1. La<sub>3</sub>NiSi<sub>3</sub> (space group #44), (010)-oriented surface, film thickness 10.8 Å: DFT (LDA) mean density of states in a window of roughly ±0.2 eV centred on E<sub>F</sub> 0.981 states/eV per atom
2. MgHgTe2 (space group P3m1), Li substituting for Mg, 1 in 9: DFT-PBEsol substitution energy 0.68 eV
3. C15 TiCo<sub>2</sub> (space group #227), Y dopant on a Ti site, 1 out of 8: r2SCAN+SOC mean density of states in a window of roughly ±0.4 eV centred on E<sub>F</sub> 1.304 states/eV per atom
4. M-type gadolinium orthotantalate, Sn dopant on a Ta site, 1 out of 4: hybrid DFT (HSE06) (remark: doubtful: it includes the strain energy of another functional's geometry) substitution energy 7.99 eV
5. TiCoAs (space group #62), (010)-oriented surface, film thickness 3.7 Å: PBEsol+DMFT calculated band gap 0.00 eV
6. CaInN (space group P4/nmm), (100) surface, 10.9 Å film: optB88-vdW mean density of states in a window of roughly ±0.2 eV centred on E<sub>F</sub> 0.162 states/eV per atom
7. FeZnSnO4 (space group Imma), neutral Ar interstitial, 28-atom cell: DFT-PBEsol mean density of states in a window of roughly ±0.4 eV centred on E<sub>F</sub> 0.184 states/eV per atom, degree of spin polarisation around E<sub>F</sub> -86.96 %, net magnetic moment of the simulation cell (spin only) 16.17 μ_B, largest atomic spin magnetic moment 3.446 μ_B
8. LaIrGe (space group #194), neutral antisite Ir on the Ge sublattice, supercell size: 24 atoms, reference: pure elements: hybrid DFT (HSE06) (remark: doubtful: it includes the strain energy of another functional's geometry) formation energy 0.92 eV
9. CoNi<sub>2</sub>Au<sub>3</sub>Sn<sub>6</sub> (space group #12): SevenNet-0 (machine-learned potential) bulk modulus 94 GPa
10. Hf<sub>3</sub>Zr<sub>3</sub>FeSn<sub>2</sub> (space group #189): hybrid DFT (HSE06) calculated band gap 0.00 eV
11. anatase TiO2 (space group I41/amd): r2SCAN+rVV10 calculated largest energy gap near the Fermi level 2.591 eV, calculated ε(lowest unoccupied) − ε(highest occupied) 2.591 eV; vs experiment: band gap 3.2 eV (anatase)
12. PbGe<sub>3</sub>Sn<sub>8</sub>S<sub>8</sub>Te<sub>2</sub>Se<sub>2</sub> (space group #8): DFT-PBEsol V/N 24.6 Å³ per atom
13. ordered Mg<sub>0.2</sub>Hg<sub>0.4</sub>Zn<sub>0.4</sub>Te (space group #119), (100)-oriented surface, film thickness 8.9 Å: PBEsol+D3 conduction band minimum below the vacuum level 3.87 eV
14. BiSbSTe2 (space group Cm): PET-OMAD-S+D3(BJ) (machine-learned potential) V/N 27.9 Å³ per atom
15. wolframite-type magnesium wolframate, Se dopant on an O site (next to 1 W), 1 out of 16: r2SCAN+rVV10 (remark: doubtful: it includes the strain energy of another functional's geometry) substitution energy 5.76 eV
16. RaBiO<sub>2</sub>I (space group #63): DFT-PBEsol bulk modulus 35 GPa
17. Fe<sub>6</sub>Co<sub>2</sub>PdNi<sub>3</sub> (space group #10), Ru dopant on a Co site, 1 out of 4: WC mean density of states in a window of roughly ±0.4 eV centred on E<sub>F</sub> 1.014 states/eV per atom, degree of spin polarisation around E<sub>F</sub> -25.76 %, net magnetic moment of the simulation cell (spin only) 39.56 μ_B, largest atomic spin magnetic moment 2.616 μ_B
18. ordered W<sub>0.5</sub>Mo<sub>0.5</sub>S<sub>1.25</sub>Se<sub>0.75</sub> (space group #8), Sb dopant on a S site (site 5 of 5), dopant: Sb, 10%: rVV10 (remark: doubtful: the moment doesn't fit the electron count, so bands are partly filled on this k-mesh) calculated largest energy gap near the Fermi level 0.729 eV, calculated ε(lowest unoccupied) − ε(highest occupied) 0.000 eV
19. Pd<sub>5</sub>Au<sub>2</sub>Ag (space group #55), neutral vacant Au site, supercell size: 32 atoms, reference: pure elements: r2SCAN+SOC (remark: doubtful: it includes the strain energy of another functional's geometry) formation energy 1.71 eV
20. BaIr2Ga9 (space group P6/mmm), neutral Ba-on-Ir antisite, 24-atom cell: DFT (r2SCAN) mean density of states in a window of roughly ±0.4 eV centred on E<sub>F</sub> 0.367 states/eV per atom
21. RuCu<sub>3</sub>Al<sub>6</sub> (space group #156), Pb dopant on an Al site (site 1 of 6), 1 out of 18: PET-OMAD-S (machine-learned potential) substitution energy 1.68 eV
22. Co<sub>5</sub>Ge<sub>3</sub> (space group #193): PBEsol+DMFT largest screened d-shell local moment in the paramagnetic phase 0.418 μ_B, max. instantaneous d moment 1.437 μ_B, quasiparticle mass enhancement factor m*/m<sub>b</sub> 1.774
23. Hf<sub>4</sub>RhAu (space group #123), Y dopant on a Hf site (13-fold site), 1 out of 16: DFT-PBEsol mean density of states in a window of roughly ±0.4 eV centred on E<sub>F</sub> 0.691 states/eV per atom
24. trirutile MgBi<sub>2</sub>O<sub>6</sub>, N dopant on an O site (site 1 of 2), 1 out of 24: r2SCAN+D3(BJ)-ATM substitution energy 4.33 eV
25. Sc<sub>2</sub>Ir<sub>3</sub>Rh<sub>3</sub>B<sub>4</sub> (space group #10), Pt dopant on a Rh site (site 1 of 3), 1 out of 6: DFT (r2SCAN) substitution energy 0.16 eV
26. In2Ga2SSe3 (space group Pm): PBEsol+D3(BJ) reciprocal of the direction-averaged inverse hole effective mass 0.264 m₀
27. Ca<sub>3</sub>Rh (space group #62), (100)-oriented surface, film thickness 7.6 Å: DFT (r2SCAN) specific surface energy 0.61 J m-2
28. Nb<sub>6</sub>WRh (space group #200), Mn dopant on a W site, 1 out of 4: hybrid DFT (HSE06) mean density of states in a window of roughly ±0.4 eV centred on E<sub>F</sub> 0.693 states/eV per atom
29. Pd<sub>13</sub>Al<sub>9</sub> (space group #164), Co dopant on a Pd site (site 1 of 4), 1 out of 26: SCAN+rVV10 mean density of states in a window of roughly ±0.4 eV centred on E<sub>F</sub> 0.359 states/eV per atom, degree of spin polarisation around E<sub>F</sub> -19.15 %, net magnetic moment of the simulation cell (spin only) 2.192 μ_B, largest atomic spin magnetic moment 2.139 μ_B
30. Pd8Cu2In (space group C2/m), (100) surface, 13.2 Å film: hybrid DFT (HSE06) (remark: doubtful) mean density of states in a window of roughly ±0.2 eV centred on E<sub>F</sub> 0.444 states/eV per atom
31. ZrNiSi (space group P4/nmm): TM mean density of states in a window of roughly ±0.2 eV centred on E<sub>F</sub> 0.596 states/eV per atom
32. ordered Cd<sub>0.25</sub>Zn<sub>0.75</sub>O (space group #215): revM06 calculated largest energy gap near the Fermi level 3.719 eV, calculated ε(lowest unoccupied) − ε(highest occupied) 3.719 eV; vs experiment: Cd0.25Zn0.75O (alloy, P63mc): band gap 2.46 eV (film, near-band-edge luminescence)